Simulation summary

| Compound | Symmetry | System | Method | Remark | Result | expt. |
|---|---|---|---|---|---|---|
| CrZr2Hf | Pmmm | (010)-plane biaxial strain: -3%, cell clamped out of plane | DFT-PBEsol | - | density of states within about 0.2 eV of the Fermi level 1.377 states/eV per atom; mean Fermi velocity 3.538 10⁵ m/s; spin polarisation near the Fermi level -18.36 %; largest spin moment on one atom 2.006 μB; energy relative to the unstrained cell 26.35 meV/atom; mean in-plane stress, positive in tension -7.743 GPa | - |
| RbH | Fm-3m | on the lattice of KH | DFT-r2SCAN | - | hole mass (harmonic mean over directions) 0.772 m_e | - |
| Ti2NI | P-6m2 | - | DFT-PBE | - | density of states within about 0.2 eV of the Fermi level 0.803 states/eV per atom; mean Fermi velocity 2.223 10⁵ m/s | - |
| Ge5Si | P-3m1 | - | PET-MAD-S 1.6 (machine-learned potential) | - | elastic constant C44 35.64 GPa; Poisson's ratio (Hill average) 0.253; Vickers hardness (empirical estimate) 6.007 GPa; longitudinal speed of sound in a polycrystal 4.987 km/s; transverse speed of sound in a polycrystal 2.869 km/s; elastic Debye temperature 336.5 K | - |
| Al3Ga5Se6S2 | P3m1 | (0001)-plane biaxial strain: +2%, cell clamped out of plane | HSE06@PBE | - | calculated band gap 1.38 eV | - |
| Ga3InSe3S | P3m1 | P = 1.5 GPa | PBEsol+D3(BJ) | - | electron effective mass 0.11 electron masses | - |
| CoScCa3O6 | R-3c | - | PBE+U | - | largest spin moment on one atom 0.000 μB | - |
| CdI2 | P42/nmc | - | r²SCAN+D3(BJ) | - | shear modulus (Hill average) 5.62 GPa; Young's modulus (Hill average) 14.74 GPa; elastic constant C11 31.48 GPa; elastic constant C12 3.38 GPa; elastic constant C13 9.33 GPa | CdI2 (CdI2 type, P-3m1): shear modulus 8.51 GPa (298 K, Hill average from single-crystal constants, Brillouin scattering) |
| Pb2ZrSnO6 | P4/mmm | - | DFT-PBEsol | - | formation energy -1.98 eV per atom | - |
| BiScO3 | R3c | - | MACE-MPA-0 (machine-learned potential) | - | volume 14.2 Å³ per atom | BiScO3 (C2): volume 13.73 Å³/atom (diffraction) |
| Al2GaScN4 | P-42m | ε_biax = +1.6% in the (001) plane | DFT-PBEsol | without LO-TO splitting | highest zone-center phonon 691 cm⁻¹ | - |
| Ru3Ta | Pm-3m | - | DFT-r2SCAN | - | density of states within about 0.2 eV of the Fermi level 1.057 states/eV per atom; mean Fermi velocity 5.066 10⁵ m/s | - |
| Ge3Si3N8 | R3 | (0001)-plane biaxial strain: -3.6%, cell clamped out of plane | HSE06@PBE | - | calculated smallest direct gap 5.199 eV | - |
| α-Li2O | - | P = 1.5 GPa | DFT-PBE | - | hole mass (harmonic mean over directions) 1.345 m_e | - |
| SnGeSi2O8 | Cmmm | - | MACE-MPA-0 (machine-learned potential) | - | formation energy -2.20 eV per atom | - |
| CdSiAs2 | I-42d | in the unit cell of ZnSiAs2 | HSE06@PBE | - | calculated smallest direct gap 1.916 eV | unstrained CdSiAs2 (chalcopyrite, I-42d): band gap 1.55 eV |
| Hg3Zn5S8 | Pm | - | PET-OMAD-S (machine-learned potential) | - | shear modulus (Hill average) 24.46 GPa; Young's modulus (Hill average) 65.53 GPa; Poisson's ratio (Hill average) 0.339; longitudinal speed of sound in a polycrystal 4.175 km/s; transverse speed of sound in a polycrystal 2.059 km/s; elastic Debye temperature 248.2 K | - |
| Sr2Ca2As2O | Cmm2 | -2% biaxial strain in the (100) plane | DFT-PBEsol | - | hole mass (harmonic mean over directions) 0.453 m_e; energy relative to the unstrained cell 7.538 meV/atom; mean in-plane stress, positive in tension -2.482 GPa | - |
| fcc In | - | - | DFT-PBEsol | - | density of states within about 0.2 eV of the Fermi level 0.470 states/eV per atom; elastic constant C11 44.19 GPa; elastic constant C12 44.51 GPa; elastic constant C44 10.51 GPa | - |
| Zr3HfO8 | P-4m2 | ε_biax = -1.5% in the (001) plane | DFT-PBE | - | volume 11.2 Å³ per atom | - |
| SnSr2S4 | Ama2 | - | rSCAN | doubtful: it includes the strain energy of another functional's geometry | formation energy -1.63 eV per atom | - |
| InSc4N5 | R-3m | (0001)-plane biaxial strain: +3%, cell clamped out of plane | DFT-r2SCAN | - | mean distance to the nearest neighbour 2.306 Å; shortest distance from In to its first shell of neighbours 2.355 Å; longest distance from In to its first shell of neighbours 2.355 Å | - |
| ZrHfN2 | C2/m | C2/m-type ordering | DFT-r2SCAN | - | formation energy -2.00 eV per atom | - |
| Ba2HfZrO6 | Fm-3m | -2% biaxial strain in the (001) plane | DFT-PBEsol | - | volume 14.1 Å³ per atom | - |